Q: What does r²SCAN give for Ti5Ba4P2O9 in P4/mmm, #123 (remark: the magnetic order is undecided)?
A: The highest magnetic moment on any atom is 0.42 Bohr magnetons, the magnetization is 0.04 T, the modulus of the electron spin polarization P(EF) is 36 % and the energy gain of the FM state over the most stable alternative spin configuration is 0.0 meV per magnetic atom.

Q: What does r2SCAN+rVV10 give for Ba2MnCd3Sb4 in P3m1?
A: The highest magnetic moment on any atom is 4.39 Bohr magnetons, the magnetization is 0.00 T and the energy gain of the FM state over the most stable alternative spin configuration is -46 meV per magnetic atom.

Task: estimate the r2SCAN+rVV10 result for SnMn2S3 in P-3m1, #164.
Answer: highest magnetic moment on any atom 4.32 Bohr magnetons, magnetization 0.00 T and energy gain of the FM state over the most stable alternative spin configuration -53 meV per magnetic atom

Q: What does r²SCAN give for Ni3Sb in I4/mmm?
A: The highest magnetic moment on any atom is 0.18 Bohr magnetons, the magnetization is 0.00 T and the modulus of the electron spin polarization P(EF) is 5 %.

Task: estimate the r²SCAN result for AuSrGe in P63/mmc, #194.
Answer: highest magnetic moment on any atom 0.08 Bohr magnetons, magnetization 0.04 T, modulus of the electron spin polarization P(EF) 48 % and energy gain of the FM state over the most stable alternative spin configuration 10.6 meV per magnetic atom

Q: What does r2SCAN+rVV10 give for CoSc6Te2 in P-62m, #189 (remark: the magnetic order is undecided)?
A: The highest magnetic moment on any atom is 0.81 Bohr magnetons, the magnetization is 0.10 T, the modulus of the electron spin polarization P(EF) is 11 % and the energy gain of the FM state over the most stable alternative spin configuration is 3 meV per magnetic atom.

Q: What does r2SCAN+U give for CoNi2Li2O5 in C2/m, #12?
A: The highest magnetic moment on any atom is 1.44 Bohr magnetons and the modulus of the electron spin polarization P(EF) is 100 %.

Q: What does r2SCAN+rVV10 give for MnO6H3As in P21, #4 (remark: the magnetic order is undecided)?
A: The highest magnetic moment on any atom is 2.49 Bohr magnetons, the magnetization is 0.33 T and the energy gain of the FM state over the most stable alternative spin configuration is 0.0 meV per magnetic atom.

Q: What does r²SCAN give for Fe2NbB4 in Immm, #71?
A: The highest magnetic moment on any atom is 2.01 Bohr magnetons, the magnetization is 0.00 T, the modulus of the electron spin polarization P(EF) is 0.0 % and the energy gain of the FM state over the most stable alternative spin configuration is -53 meV per magnetic atom.

Q: What does r²SCAN give for AuMgBaK3 in P4/nmm, #129?
A: The highest magnetic moment on any atom is 0.05 Bohr magnetons, the magnetization is 0.01 T and the modulus of the electron spin polarization P(EF) is 17 %.

Q: What does r²SCAN give for CeNbO4 in C2/c (remark: the magnetic order is undecided)?
A: The highest magnetic moment on any atom is 0.94 Bohr magnetons, the magnetization is 0.14 T and the energy gain of the FM state over the most stable alternative spin configuration is 0.0 meV per magnetic atom.

Task: estimate the PBEsol result for Au3V8Li2H7 in I-4m2, #119 (remark: the magnetic order is undecided).
Answer: highest magnetic moment on any atom 0.73 Bohr magnetons, magnetization 0.00 T, modulus of the electron spin polarization P(EF) 0.0 % and energy gain of the FM state over the most stable alternative spin configuration -2 meV per magnetic atom

Task: estimate the r²SCAN result for TiO in Fm-3m.
Answer: highest magnetic moment on any atom 0.83 Bohr magnetons, magnetization 0.00 T, modulus of the electron spin polarization P(EF) 0.0 % and energy gain of the FM state over the most stable alternative spin configuration -39 meV per magnetic atom

Q: What does r²SCAN give for Ga2IrLi in P4/mmm, #123?
A: The highest magnetic moment on any atom is 0.42 Bohr magnetons, the magnetization is 0.00 T, the modulus of the electron spin polarization P(EF) is 0.0 % and the energy gain of the FM state over the most stable alternative spin configuration is -7.1 meV per magnetic atom.

Q: What does r²SCAN give for Cu3Ti2Hf2 in P6/mmm, #191?
A: The highest magnetic moment on any atom is 0.46 Bohr magnetons, the magnetization is 0.00 T, the modulus of the electron spin polarization P(EF) is 0.0 % and the energy gain of the FM state over the most stable alternative spin configuration is -23 meV per magnetic atom.

Q: What does r²SCAN give for ZnCr4B4 in Immm, #71?
A: The highest magnetic moment on any atom is 1.84 Bohr magnetons, the magnetization is 0.00 T, the modulus of the electron spin polarization P(EF) is 0.0 % and the energy gain of the FM state over the most stable alternative spin configuration is -124 meV per magnetic atom.

Q: What does r²SCAN give for TcZrAs in P-62m, #189 (remark: the magnetic order is undecided)?
A: The highest magnetic moment on any atom is 0.06 Bohr magnetons, the magnetization is 0.02 T, the modulus of the electron spin polarization P(EF) is 21 % and the energy gain of the FM state over the most stable alternative spin configuration is 0.0 meV per magnetic atom.

Q: What does r²SCAN give for L21 SnPd2Yb (remark: the magnetic order is undecided)?
A: The highest magnetic moment on any atom is 0.40 Bohr magnetons, the magnetization is 0.06 T, the modulus of the electron spin polarization P(EF) is 72 % and the energy gain of the FM state over the most stable alternative spin configuration is 2 meV per magnetic atom.
Experiment gives it an ordered moment of 1.6 μB (for Yb, rare-earth Mössbauer spectroscopy).

Q: What does r²SCAN give for KGdIrH6 in F-43m (remark: the magnetic order is undecided)?
A: The highest magnetic moment on any atom is 6.89 Bohr magnetons, the magnetization is 0.00 T, the modulus of the electron spin polarization P(EF) is 0.0 % and the energy gain of the FM state over the most stable alternative spin configuration is -2 meV per magnetic atom.

Q: What does r²SCAN give for MnCoRhGe in F-43m?
A: The highest magnetic moment on any atom is 3.53 Bohr magnetons, the magnetization is 1.15 T and the modulus of the electron spin polarization P(EF) is 73 %.
Experiment gives MnCoRhGe (F-43m) a saturation moment per atom of 1.225 μB (LiMgPdSn-type (Y-type) cubic Heusler, 5 K, vibrating sample magnetometry up to 50 kOe).

Q: What does r²SCAN give for CuRhLi2 in R-3m, #166 (remark: the magnetic order is undecided)?
A: The highest magnetic moment on any atom is 0.34 Bohr magnetons, the magnetization is 0.00 T, the modulus of the electron spin polarization P(EF) is 0.0 % and the energy gain of the FM state over the most stable alternative spin configuration is -0.5 meV per magnetic atom.

Task: estimate the r2SCAN+rVV10 result for Eu2SnCl6 in Immm (remark: the magnetic order is undecided).
Answer: highest magnetic moment on any atom 6.89 Bohr magnetons, magnetization 0.67 T and energy gain of the FM state over the most stable alternative spin configuration 1 meV per magnetic atom

Task: estimate the r²SCAN result for Nb4CoBe in I422 (remark: the magnetic order is undecided).
Answer: highest magnetic moment on any atom 0.48 Bohr magnetons, magnetization 0.00 T, modulus of the electron spin polarization P(EF) 0.0 % and energy gain of the FM state over the most stable alternative spin configuration -2.6 meV per magnetic atom

Task: estimate the r2SCAN+rVV10 result for HfMnCu2S4 in Pm, #6.
Answer: highest magnetic moment on any atom 4.21 Bohr magnetons, magnetization 0.00 T and energy gain of the FM state over the most stable alternative spin configuration -23 meV per magnetic atom

Task: estimate the r²SCAN result for RhRuTi6 in Pm-3, #200 (remark: the magnetic order is undecided).
Answer: highest magnetic moment on any atom 0.31 Bohr magnetons, magnetization 0.06 T, modulus of the electron spin polarization P(EF) 1 % and energy gain of the FM state over the most stable alternative spin configuration -3.3 meV per magnetic atom

Q: What does r2SCAN+U give for α-VSr2O4 in I4/mmm, #139?
A: The highest magnetic moment on any atom is 0.77 Bohr magnetons, the magnetization is 0.00 T and the energy gain of the FM state over the most stable alternative spin configuration is -11 meV per magnetic atom.

Task: estimate the r²SCAN result for CoCa2H6 in Fm-3m, #225.
Answer: highest magnetic moment on any atom 0.50 Bohr magnetons, magnetization 0.00 T, modulus of the electron spin polarization P(EF) 0.0 % and energy gain of the FM state over the most stable alternative spin configuration -28 meV per magnetic atom

Task: estimate the r²SCAN result for Ni2MgCe2 in P4/mbm, #127 (remark: the magnetic order is undecided).
Answer: highest magnetic moment on any atom 0.50 Bohr magnetons, magnetization 0.13 T, modulus of the electron spin polarization P(EF) 34 % and energy gain of the FM state over the most stable alternative spin configuration 4 meV per magnetic atom

Q: What does r²SCAN give for OsTi6Sb in P4/mmm, #123?
A: The highest magnetic moment on any atom is 1.46 Bohr magnetons, the magnetization is 0.43 T, the modulus of the electron spin polarization P(EF) is 65 % and the energy gain of the FM state over the most stable alternative spin configuration is 50.9 meV per magnetic atom.

Q: What does r²SCAN give for ThMnRh2 in Fm-3m?
A: The highest magnetic moment on any atom is 4.28 Bohr magnetons, the magnetization is 0.73 T, the modulus of the electron spin polarization P(EF) is 33 % and the energy gain of the FM state over the most stable alternative spin configuration is 42 meV per magnetic atom.

Q: What does r²SCAN give for rock-salt MnS?
A: The highest magnetic moment on any atom is 4.30 Bohr magnetons, the magnetization is 0.00 T and the energy gain of the FM state over the most stable alternative spin configuration is -116 meV per magnetic atom.
Measurements on MnS (Fm-3m) find an ordered moment of 5 μB (α, for Mn, low temperature, neutron diffraction).

Task: estimate the r2SCAN+rVV10 result for CoRbP in P4/nmm, #129 (remark: the magnetic order is undecided).
Answer: highest magnetic moment on any atom 0.35 Bohr magnetons, magnetization 0.05 T, modulus of the electron spin polarization P(EF) 33 % and energy gain of the FM state over the most stable alternative spin configuration 0.0 meV per magnetic atom